Lu6TeO12 [R-3], on the lattice of Bi6TeO12 | SevenNet-l3i5 (machine-learned potential) | bulk modulus: 39 GPa
Fe2RhRuP4 [Pm] | MACE-MPA-0 (machine-learned potential) | shear modulus (VRH average): 96.08 GPa | Young's modulus (Voigt–Reuss–Hill average): 246.5 GPa | Poisson's ratio (Voigt–Reuss–Hill average): 0.283 | aggregate compressional wave velocity VP: 6.597 km/s | speed of sound (shear waves, polycrystal): 3.630 km/s | Debye characteristic temperature from elastic data: 518.9 K
Sn2Cu4Eu [I4/mcm] | PET-OMat-S (machine-learned potential) | formation energy from the elements: -0.2 eV/atom
MnFe2 [C2/m] | PBEsol | volume: 10 Å³ per atom
B5N4As [Imm2] | vdW-DF3-opt1 (remark: doubtful: it includes the strain energy of another functional's geometry) | formation energy from the elements: -0.7 eV/atom
C17H22B10 [P-1], at 2 GPa | PET-OMat-S+D3(BJ) (machine-learned potential) | volume: 8 Å³ per atom [observed: C17H22B10 (P-1) at ambient pressure: volume 9.63 Å³/atom (293 K, diffraction)]
TiSOCl6 [P-1], at 3 GPa | HSE06+D3(BJ) | theoretical min. direct gap: 3.565 eV
CsK2MnS4 [I-42m] | WC | maximum spin magnetic moment on a single atom: 1.718 Bohr magnetons
Ni4Co3Fe [Immm], on the lattice of FePt3Ni4 | PBEsol | total magnetic moment per atom: 1.3 μB per atom
WZnN2 [P63/mmc] | HSE06 | Debye characteristic temperature from elastic data: 528.4 K
HfCu2SSe2 [C2/m], +2.4% uniaxial strain along [010] | MACE-MPA-0 (machine-learned potential) | strain energy: 2.944 meV per atom | uniaxial stress (tension positive): 1.877 GPa
molybdenum diphosphide [P6/mmm] | WC | theoretical electronic band gap: 0.0 eV [observed: MoP2 (orthorhombic Cmc21): band gap 0 eV (metallic, no gap)]
Ru4Rh3 [I4/mmm], on the lattice of Ru4Pt3 | r2SCAN | mean NN distance: 2.692 Å | mean bond length between the Rh site and its 12 nearest neighbours: 2.742 Å
Au3In2 [R-3m] | HSE06 (remark: doubtful: it includes the strain energy of another functional's geometry) | formation energy from the elements: -0.1 eV/atom
pentaniobium trisilicide [I4/mcm], -1.2% biaxial strain in the (110) plane | SOGGA | density of states within about 0.4 eV of the Fermi energy: 0.427 states/eV per atom
Pb3MgSe4 [P-43m] | PET-OMAD-S (machine-learned potential) (remark: doubtful: the cell is unstable against strain in DFT) | elastic tensor component C11: 37.87 GPa | elastic tensor component C12: 35.72 GPa | elastic tensor component C44: -9.13 GPa
Fe2Si [P-62m] | PBEsol | volume: 11 Å³ per atom
InMnF6 [R-3m] | PBEsol | formation energy from the elements: -2.2 eV/atom
Sr6ZnGa [Cmmm] | BEEF-vdW | formation energy from the elements: -0.2 eV/atom
Co3Sn4 [R-3m] | r2SCAN | lowest ω_opt(Γ) (< 0 if imaginary): 84.60 1/cm
Al3Pd4La2Si [P-4m2], +1.6% biaxial strain in the (100) plane | PBEsol (remark: doubtful) | density of states within about 0.2 eV of the Fermi energy: 0.646 states/eV per atom
Nb3TaAs2N2 [Cm] | PBEsol | volume: 14 Å³ per atom
SnAg2SrS3Se [P21] | optPBE-vdW | strong optical absorption onset E_onset at 10 μm⁻¹: 2.048 eV | spectral reflectance at 589 nm: 29.67 % | refractive index at 589 nm: 3.303 | optical extinction coefficient at a wavelength of 589 nm: 0.518 | refractive index at 193 nm: 1.803 | optical extinction coefficient at a wavelength of 193 nm: 1.944
VBa2O3H [Immm] | HSE06 | formation energy from the elements: -2.4 eV/atom
GaAl4N2P3 [I-4m2], +1% uniaxial strain along [001], other dimensions held | r2SCAN | strain energy: 0.706 meV per atom | uniaxial stress (tension positive): 1.509 GPa
ZnV2O4 [I41/amd], +3% biaxial strain in the (100) plane | MACE-MPA-0 (machine-learned potential) | volume: 12 Å³ per atom [observed: unstrained ZnV2O4 (Fd-3m): volume 10.62 Å³/atom (diffraction)]
FeAgP [P4/nmm], at 1.5 GPa | MACE-MPA-0 (machine-learned potential) | volume: 14 Å³ per atom
Bi2Sc6SbTe3 [C2/m], -1.5% biaxial strain in the (001) plane | HSE12s+SOC | density of states within about 0.4 eV of the Fermi energy: 0.453 states/eV per atom
Sn2O3H2 [R-3] | HSE06+D3 (remark: doubtful: two programs disagree under rev-vdW-DF2) | theoretical min. direct gap: 3.902 eV
Ga4Au3PdY2 [P-4m2] | r2SCAN | density of states within about 0.2 eV of the Fermi energy: 0.442 states/eV per atom
MoW2Se6 [P-6m2], +0.75% biaxial strain in the (0001) plane | HSE06+D3 | theoretical min. direct gap: 1.683 eV | hole conductivity effective mass (directional harmonic mean): 0.838 m_e | strain energy: 1.647 meV per atom | mean in-plane stress σ∥ (positive = tensile): 1.764 GPa
MoCr2S2Se4 [P3m1] | HSEsol | strong optical absorption onset E_onset at 10 μm⁻¹: 1.557 eV | spectral reflectance at 589 nm: 41.63 % | refractive index at 589 nm: 4.228 | optical extinction coefficient at a wavelength of 589 nm: 1.280 | refractive index at 193 nm: 1.351 | optical extinction coefficient at a wavelength of 193 nm: 2.141